DFT results

hexagonal C1 N2 Na1 Nb2 (P6$_{3}$/mmc, No. 194) by r2SCAN => density 5.86 g/cm³, energy above competing phases 72 meV/atom, cohesive energy 6.02 eV/atom, states at Fermi level 0.44 per eV per atom
rhombohedral O8 W3 Zn2 (R3m, No. 160) by r2SCAN+U => bulk modulus 159 GPa
monoclinic Ge1 K6 Na1 O8 V1 (P2$_{1}$, No. 4) by HSE06 => calculated band gap 4.6 eV
Si3As2Se8 (Pccm) by r2SCAN => least plasma energy over polarisations 0.08 eV, ratio of the second-greatest to the greatest of the three principal plasma energies 0.81, share of sunlight that a flat surface absorbs 53 %, transmittance of daylight through a film 10 nm thick 78 %, plasmonic quality −ε1/ε2 at 633 nm 0.15, reflectance at 633 nm 50 %
orthorhombic Mg2 S4 Sn1 (Cmmm, No. 65) by r2SCAN+rVV10 => volume 20 Å³/atom
triclinic Ni1 O8 V3 (P1, No. 1) by r2SCAN+U => calculated least direct gap 1.09 eV
tetragonal ordered AgI$_{0.5}$Br$_{0.5}$ (I$\bar{4}$2d, No. 122) by r2SCAN+rVV10 => density 5.48 g/cm³, energy above competing phases 49 meV/atom, cohesive energy 2.62 eV/atom
monoclinic Cu2 Ge1 Te4 Zn1 (Pc, No. 7), temperature: 300 by r2SCAN+rVV10 => lattice thermal conductivity along c at 300 K by the Boltzmann equation in r2SCAN 8.23 W/(m K); vs observed: Cu2 Ge1 Te4 Zn1 (I-4): thermal conductivity 3.8 W/(m K) (295 K, less the electrons' part, lattice part)
C14 SrMg$_{2}$ (P6$_{3}$/mmc, No. 194) by r2SCAN => Drude lifetime of the electrons at 300 K in r2SCAN, with any correction for spin-orbit coupling 16.9 fs, phonon-limited resistivity at 77 K by Ziman's formula in r2SCAN, with any correction for spin-orbit coupling 3.71 μΩ cm, plasma energy in r2SCAN, with any correction for spin-orbit coupling 3.57 eV, rise of the phonon-limited resistivity with temperature at 300 K in r2SCAN, with any correction for spin-orbit coupling 0.359 % per K, ratio of the highest to the lowest resistivity by direction in r2SCAN, with any correction for spin-orbit coupling 1.15, phonon-limited resistivity at 300 K along the best direction in r2SCAN, with any correction for spin-orbit coupling 21.75 μΩ cm
tetragonal In1 Li1 Pb2(100) slab (P4/mmm, No. 123) by r2SCAN => surface energy 0.4 J/m2
Al5BO5 (P3) by r2SCAN => electronic permittivity by r2SCAN 3.94
Cs3TaTe4 (Pnma), (021) surface by r2SCAN+rVV10 => surface energy 0.3 J/m2
orthorhombic Al1 Cs2 O4 Y1 (Pca2$_{1}$, No. 29) by r2SCAN => net magnetic moment 0.0 μB/atom
hexagonal N1 Tc3 (P$\bar{6}$m2, No. 187) by r2SCAN => resistivity at 300 K of a square wire 8 nm wide in r2SCAN 16.1 μΩ cm
monoclinic Cu3 Hf1 O11 Ta3 (C2/c, No. 15) by r2SCAN+U => volume 12 Å³/atom
rhombohedral Au1 S2 Y1 (R$\bar{3}$m, No. 166), carriers: holes by a model fitted to full electron-phonon transport (PBEsol, on bands fitted to HSE06's, with spin-orbit coupling) => best power factor with holes, as a mean over directions, by a model fitted to full matrix elements 3.1 μW/(cm K²)
Be2GaC (P-3m1) by r2SCAN => spin polarisation of the current, negative for the minority spin 0.00 %, lowest plasma frequency of any direction 6.93 eV, highest plasma frequency of any direction 7.27 eV, resistivity times mean free path 11.8 10⁻¹⁶ Ω m², resistivity times mean free path, along the best axis 11.1 10⁻¹⁶ Ω m², resistivity times mean free path, along the worst axis 13.6 10⁻¹⁶ Ω m²
tetragonal Mg1 Ni1 O2 (P4/mmm, No. 123) by r2SCAN+U, quasi-harmonic to first order => mean linear thermal expansion at 300 K by r2SCAN+U 10.1 10⁻⁶/K, mean linear thermal expansion from 300 to 1000 K by r2SCAN+U 12.0 10⁻⁶/K, mean Grüneisen parameter at 300 K by r2SCAN+U 1.60, thermal pressure coefficient at 300 K by r2SCAN+U 5.53 MPa/K
orthorhombic chromium(III) vanadate (CrVO$_{4}$) (Pnc2, No. 30) by r2SCAN+U => net magnetic moment 0.5 μB/atom
orthorhombic ordered TiGe$_{0.5}$Si$_{1.5}$ (C222$_{1}$, No. 20) by r2SCAN => volume 14 Å³/atom
hexagonal Al1 V3 Zr2 (P6$_{3}$/mmc, No. 194) by r2SCAN => density 5.72 g/cm³, energy above competing phases 49 meV/atom, cohesive energy 4.97 eV/atom, states at Fermi level 0.94 per eV per atom
orthorhombic vanadium(II) oxide (VO) (Pmmn, No. 59), temperature: 300, mass of: O, mass: 32.0 by Boltzmann equation in r2SCAN+U, with O's mass set to 32 => mean width of the phonons, as a share of their frequency, at 300 K by the Boltzmann equation in r2SCAN+U, with one element's mass changed 0.38 %, share of the lattice thermal conductivity that is tunnelling between modes at 300 K by the Boltzmann equation in r2SCAN+U, with one element's mass changed 0.27 %, share of the heat-carrying phonons' scattering that is by four-phonon collisions at 300 K by the Boltzmann equation in r2SCAN+U, with one element's mass changed 11.9 %, free path beyond which half of the heat is carried at 300 K by the Boltzmann equation in r2SCAN+U, with one element's mass changed 42.4 nm
orthorhombic Ga1 Si1 Ta1 (Cmcm, No. 63) by r2SCAN+D4 => shear modulus 116 GPa, Young's modulus 284 GPa
rhombohedral Al3 As4 In1 Se1 Zn1 (R3m, No. 160) by HSE06 => volume 24 Å³/atom